Task: estimate the SevenNet-0 (machine-learned potential) result for BaHf<sub>2</sub>O<sub>6</sub>Sr (space group P4/mmm).
Answer: cell volume per atom 14.5 Å³ per atom

Task: estimate the PET-OMAD-S (machine-learned potential) result for h-tungsten(VI) oxide (space group P6/mmm) (uniaxial [0001] strain of +1.6%).
Answer: cell volume per atom 15.3 Å³ per atom
In experiments on unstrained WO3 (P6/mmm), the volume is 14.99 Å³/atom (diffraction).

Task: estimate the r2SCAN meta-GGA result for Ag5FBr4 (space group I4/mmm).
Answer: cell volume per atom 23.7 Å³ per atom

Task: estimate the GGA-PBE result for PbS2 (space group I4/mcm) (+1% biaxial strain in the (100) plane).
Answer: cell volume per atom 24.4 Å³ per atom

Task: estimate the PET-OMat-S+D3(BJ) (machine-learned potential) result for YTaBr7Cl (space group P1) (-2.4% biaxial strain in the (100) plane).
Answer: cell volume per atom 31.8 Å³ per atom

Q: What does GGA-PBE give for Ge<sub>6</sub>PbSi<sub>5</sub> (space group P3m1) (uniaxial [0001] strain of +1%)?
A: The cell volume per atom is 23.7 Å³ per atom.

Task: estimate the rev-vdW-DF2 result for γ-germanium monotelluride (space group Pnma).
Answer: cell volume per atom 27.0 Å³ per atom
Experiment gives GeTe (Fm-3m) a volume of 27.27 Å³/atom (diffraction).

Q: What does GGA-PBE give for bcc cobalt?
A: The cell volume per atom is 11.2 Å³ per atom.
In experiments on Co (Fm-3m), the volume is 11.17 Å³/atom (diffraction).

Q: What does PET-MAD-S 1.6 (machine-learned potential) give for C<sub>4</sub>Hf<sub>3</sub>Nb (space group Pm-3m) (under 16 GPa)?
A: The cell volume per atom is 11.4 Å³ per atom.

Task: estimate the PBE+rVV10L result for MoSSe (space group P-3m1).
Answer: cell volume per atom 19.5 Å³ per atom

Task: estimate the rigid-ion Morse (force field) result for magnesium metasilicate (MgSiO<sub>3</sub>) (space group Ibam).
Answer: cell volume per atom 14.3 Å³ per atom
As measured, MgSiO3 (Pbca) has a volume of 10.41 Å³/atom (diffraction).

Task: estimate the rev-vdW-DF2 result for Cd<sub>6</sub>S<sub>3</sub>Se<sub>2</sub>Te (space group P3m1).
Answer: cell volume per atom 28.7 Å³ per atom

Q: What does DFT-LDA give for CaCu<sub>2</sub>O<sub>2</sub> (space group I4<sub>1</sub>/amd) (uniaxial [110] strain of +0.8%)?
A: The cell volume per atom is 12.2 Å³ per atom.

Task: estimate the DFT-LDA result for CdY (space group Pm-3m).
Answer: cell volume per atom 24.2 Å³ per atom
Experiment gives it a volume of 25.72 Å³/atom (diffraction).

Q: What does GGA-PBE give for CeNi<sub>4</sub>Si (space group Cmmm) (under biaxial strain of -0.75% in the (001) plane)?
A: The cell volume per atom is 13.8 Å³ per atom.

Task: estimate the GGA-PBEsol result for Al<sub>10</sub>CoTa (space group R-3).
Answer: cell volume per atom 15.2 Å³ per atom

Q: What does r2SCAN meta-GGA give for lithium nitride (Li<sub>3</sub>N) (space group P6/mmm)?
A: The cell volume per atom is 10.9 Å³ per atom.
In the lab, it shows a volume of 11.36 Å³/atom (diffraction).

Q: What does GGA-PBEsol give for InMo<sub>4</sub>S<sub>8</sub> (space group F-43m)?
A: The cell volume per atom is 18.1 Å³ per atom.

Task: estimate the PBE+D3(BJ) result for MoS<sub>8</sub>V<sub>2</sub>W (space group P-6m2) (under biaxial strain of -2% in the (0001) plane).
Answer: cell volume per atom 16.3 Å³ per atom

Q: What does DFT-LDA give for PtAl (space group R-3m)?
A: The cell volume per atom is 14.4 Å³ per atom.

Q: What does GGA-PBEsol give for Hf2GeSiTe2 (space group P-4m2) (+1% biaxial strain in the (001) plane) (remark: doubtful)?
A: The cell volume per atom is 20.8 Å³ per atom.

Task: estimate the r2SCAN meta-GGA result for Ta2Nb2AsP3 (space group C2) (+1% uniaxial strain along [100]).
Answer: cell volume per atom 16.3 Å³ per atom

Task: estimate the RPBE result for CuNi<sub>2</sub>Sn (space group P-6m2).
Answer: cell volume per atom 16.1 Å³ per atom
When CuNi2Sn (Fm-3m) is measured, the volume is 13.05 Å³/atom (diffraction).

Q: What does RPBE give for natrite (soda ash)?
A: The cell volume per atom is 12.8 Å³ per atom.
As measured, it has a volume of 11.39 Å³/atom (110 K, diffraction).